First-principles data

crystal, space group, functional, remark, enthalpy of formation [eV/atom], experiment
Pr2Te4O11, C2/c, optB88-vdW, -, -1.99, -
Au2HfAl, Fm-3m, HSE06+D3, -, -0.54, -
klockmannite copper monoselenide, "P63/mmc, #194", HSE06+D3, -, -0.14, "formation enthalpy = -39.6 kJ/mol (at 298 K, by calorimetry)"
A15 triniobium tin, -, rev-vdW-DF2, -, -0.18, "NbSn0.3333 (alloy, Pm-3n): formation enthalpy = -0.1678 eV/atom (298 K, Knudsen effusion mass spectrometry at high temperature)"
alpha-germanium monoselenide, -, MS2, -, -0.17, "formation enthalpy = -50.3 kJ/mol, or -0.26066 eV/atom (298.15 K)"
ThCr2Si2-type LaPd2As2, -, MS2, -, -0.96, -
Rb2In2(Te4O10)(TeO3)2, "P-1, #2", DFT (PBE), -, -1.27, -
orthorhombic silver(I) chromate, -, vdW-DF2, -, -1.39, "formation enthalpy = -731.5 kJ/mol (298 K, Barin's thermochemical tables)"
gadolinium iron borate (GdFe3(BO3)4), "R32, #155", B3LYP, -, -2.49, -
strontium hexaboride (SrB6), "Pm-3m, #221", r²SCAN0, -, -0.53, "formation enthalpy = -50.4 kcal/mol, or -0.312 eV/atom (298 K)"
alpha-aluminium oxyhydroxide, -, vdW-DF-cx, -, -2.40, "formation enthalpy = -1000 kJ/mol (α, orthorhombic, 298.15 K)"
Fe2P-type Pt2Ge, P-62m, vdW-DF3-opt2, -, -0.33, -
CsCl-type TmCd, Pm-3m, rev-vdW-DF2, -, -0.33, -
D022 tantalum trialuminide, "I4/mmm, #139", "HSE06, corrected for spin-orbit coupling", -, -0.40, formation enthalpy = -26.1 kcal/mol (298 K)
Cr5B3, I4/mcm, vdW-DF3-opt2, -, -0.42, "formation enthalpy = -248.9 kJ/mol (tetragonal, 298 K)"
Tl2Hg3S4, "C2/c, #15", r2SCAN meta-GGA, -, -0.31, -
calcium magnesium silicide (CaMgSi), "Pnma, #62", revPBE+D3, -, -0.51, -
Ba2TiO4, P21/c, rev-vdW-DF2, -, -3.21, formation enthalpy = -3.321 eV per atom
mercury(II) chloride (HgCl2), "Pnma, #62", BLYP, it relaxed far from the starting structure, -0.56, "formation enthalpy = -55 kcal/mol (HgCl2 type, 298 K)"
CeRhIn5, "P4/mmm, #123", SCAN, -, -0.59, -
sulvanite copper niobium selenide, -, DFT (PBE), -, -0.53, -
C15 HfCo2, Fd-3m, rev-vdW-DF2, -, -0.39, "formation enthalpy = -118 kJ/mol, or -0.408 eV per atom (by direct synthesis calorimetry)"
tetragonal scheelite BVO, "I41/a, #88", r²SCAN0, -, -2.07, -
Ba2YGaTe5, "Cmc21, #36", RPBE, -, -1.32, -
Lu5Ge3, "P63/mcm, #193", optB88-vdW, -, -0.79, "formation enthalpy = -745 kJ/mol (give or take 0.023, at 298 K)"
ScCl3, R-3, revPBE+D3, -, -2.26, formation enthalpy = -922 kJ/mol (298 K)
1T-TiSe2, P-3m1, rev-vdW-DF2, -, -1.15, -
beta-strontium cyanamide, -, vdW-DF3-opt2, -, -0.95, SrCN2 (phase not stated): formation enthalpy = -0.786 eV/atom (298 K)
CdIn2S4, Fd-3m, revPBE, -, -0.56, -
NaAsS2, "P21/c, #14", PBE+D3, -, -0.65, -
bixbyite dysprosia, -, revPBE, -, -3.42, "formation enthalpy = -1863 kJ/mol (C-type, 298.15 K)"
NbN, Fm-3m, rVV10, -, -0.99, NbN (hexagonal): formation enthalpy = -56.8 kcal/mol